When EuH2 (Pnma) is measured, the volume is 14.20 Å³/atom (diffraction).
Q: What does DFT-PBE give for europium(II) hydride in Pnma?
A: The volume is 13.3 Å³ per atom.

Task: estimate the r2SCAN+U result for LiCr7O8 in Immm.
Answer: volume 11.5 Å³ per atom